Calculated properties

trigonal K2PdC2 (P-3m1), -1.5% equibiaxial strain in (10-10) / DFT (PBE) / calculated E_g (direct): 1.234 eV; vs measured: unstrained K2PdC2 (P-3m1): smallest direct gap = 2.55 eV (powder, diffuse reflectance)